ordered ZnTe0.75Se0.25 (P-43m); r2SCAN+rVV10; calculated slope of the minimum direct gap vs. ln(V/V_0): -3.21 eV; bulk modulus: 55.4 GPa
ScInS2 (R3m); r²SCAN; calculated slope of the minimum direct gap vs. ln(V/V_0): 3.42 eV; bulk modulus: 44.4 GPa
CuV2O6 (P-1); r²SCAN; calculated slope of the minimum direct gap vs. ln(V/V_0): 1.23 eV; fractional change in magnetic moment per fractional change in volume: 0.09; bulk modulus: 14.1 GPa
C16H10Cu3N7S3 (P1); r2SCAN+rVV10; calculated slope of the minimum direct gap vs. ln(V/V_0): -0.40 eV; bulk modulus: 14.4 GPa
BiF3 (Pnma); r²SCAN; calculated slope of the minimum direct gap vs. ln(V/V_0): -5.72 eV; bulk modulus: 40.4 GPa
RuC4O4 (Ibam); r2SCAN+rVV10; calculated slope of the minimum direct gap vs. ln(V/V_0): 1.09 eV; bulk modulus: 13.6 GPa
CuAl5Te8 (C2); r2SCAN+rVV10; calculated slope of the minimum direct gap vs. ln(V/V_0): -1.25 eV; bulk modulus: 37.9 GPa
Pb2Hg4O(NO3)6 (Fd-3m); r²SCAN; calculated slope of the minimum direct gap vs. ln(V/V_0): -9.20 eV; bulk modulus: 40.7 GPa
ScVO3 (Pnma); r2SCAN+U; calculated slope of the minimum direct gap vs. ln(V/V_0): 1.73 eV; fractional change in magnetic moment per fractional change in volume: 0.23; bulk modulus: 195 GPa
CuN4H12I4 (C2/m); r2SCAN+rVV10; calculated slope of the minimum direct gap vs. ln(V/V_0): 1.82 eV; fractional change in magnetic moment per fractional change in volume: 0.01; bulk modulus: 15.2 GPa
Zn2NiF6 (C2/m); r2SCAN+U; calculated slope of the minimum direct gap vs. ln(V/V_0): 0.34 eV; fractional change in magnetic moment per fractional change in volume: 0.01; bulk modulus: 83.4 GPa
AgBiP2S6 (P-1); r2SCAN+rVV10; calculated slope of the minimum direct gap vs. ln(V/V_0): -0.15 eV; bulk modulus: 25.6 GPa
alpha-Sr2CrO4 (I4/mmm); r2SCAN+U; calculated slope of the minimum direct gap vs. ln(V/V_0): 1.07 eV; fractional change in magnetic moment per fractional change in volume: 0.51; bulk modulus: 134 GPa
BiCuHfS4 (Imma); r²SCAN; calculated slope of the minimum direct gap vs. ln(V/V_0): 4.06 eV; bulk modulus: 69.2 GPa
Bi7Nb3O18 (P1); r²SCAN; calculated slope of the minimum direct gap vs. ln(V/V_0): 2.71 eV; bulk modulus: 65.6 GPa
BiNbO4 (Cmc2_1); r²SCAN; calculated slope of the minimum direct gap vs. ln(V/V_0): 0.47 eV; bulk modulus: 70.7 GPa
KNdSiS4 (P2_1); r2SCAN+rVV10 (remark: 4f levels left out); calculated slope of the minimum direct gap vs. ln(V/V_0): 2.39 eV; bulk modulus: 26.7 GPa
LuWO4Cl (P-1); r²SCAN; calculated slope of the minimum direct gap vs. ln(V/V_0): -0.72 eV; bulk modulus: 68.3 GPa
Na2Er2B2TeO10 (P2_1/c); r²SCAN (remark: 4f levels left out); calculated slope of the minimum direct gap vs. ln(V/V_0): -3.49 eV; bulk modulus: 112 GPa
wolframite NiWO4; r2SCAN+U; calculated slope of the minimum direct gap vs. ln(V/V_0): 0.92 eV; fractional change in magnetic moment per fractional change in volume: 0.09; bulk modulus: 173 GPa [measured: bulk modulus 137 GPa (monoclinic wolframite, powder, high-pressure synchrotron XRD)]
Cs2Ni(SO4)2·6H2O (P2_1/c); r2SCAN+U; calculated slope of the minimum direct gap vs. ln(V/V_0): -5.07 eV; fractional change in magnetic moment per fractional change in volume: -0.03; bulk modulus: 28.0 GPa
Rb2Hg3Sn2S8 (P2_1/c); r2SCAN+rVV10; calculated slope of the minimum direct gap vs. ln(V/V_0): 1.40 eV; bulk modulus: 19.4 GPa
BaSnSiSe4 (P21/m); r2SCAN+rVV10; calculated slope of the minimum direct gap vs. ln(V/V_0): 2.33 eV; bulk modulus: 23.7 GPa
RhSi3P3 (P1); r²SCAN; calculated slope of the minimum direct gap vs. ln(V/V_0): -0.96 eV; bulk modulus: 132 GPa
terlinguaite (Hg2OCl); r²SCAN; calculated slope of the minimum direct gap vs. ln(V/V_0): -2.69 eV; bulk modulus: 54.0 GPa
AlOF (P21/c); r²SCAN; calculated slope of the minimum direct gap vs. ln(V/V_0): -5.53 eV; bulk modulus: 103 GPa
Pt2SnS6 (C2/m); r2SCAN+rVV10; calculated slope of the minimum direct gap vs. ln(V/V_0): 2.53 eV; bulk modulus: 31.9 GPa
Zn4Ta2O9 (P-1); r²SCAN; calculated slope of the minimum direct gap vs. ln(V/V_0): 1.28 eV; bulk modulus: 133 GPa
TlPrMo2O8 (P4/nnc); r²SCAN (remark: 4f levels left out); calculated slope of the minimum direct gap vs. ln(V/V_0): 6.35 eV; bulk modulus: 50.2 GPa
CuIrS2 (C2/m); r²SCAN; calculated slope of the minimum direct gap vs. ln(V/V_0): 0.46 eV; bulk modulus: 116 GPa
Sr2CuTeO6 (I4/m); r²SCAN; calculated slope of the minimum direct gap vs. ln(V/V_0): 2.09 eV; fractional change in magnetic moment per fractional change in volume: 0.06; bulk modulus: 129 GPa
Mg3MnS4 (P2/c); r²SCAN; calculated slope of the minimum direct gap vs. ln(V/V_0): 2.79 eV; fractional change in magnetic moment per fractional change in volume: 0.10; bulk modulus: 80.8 GPa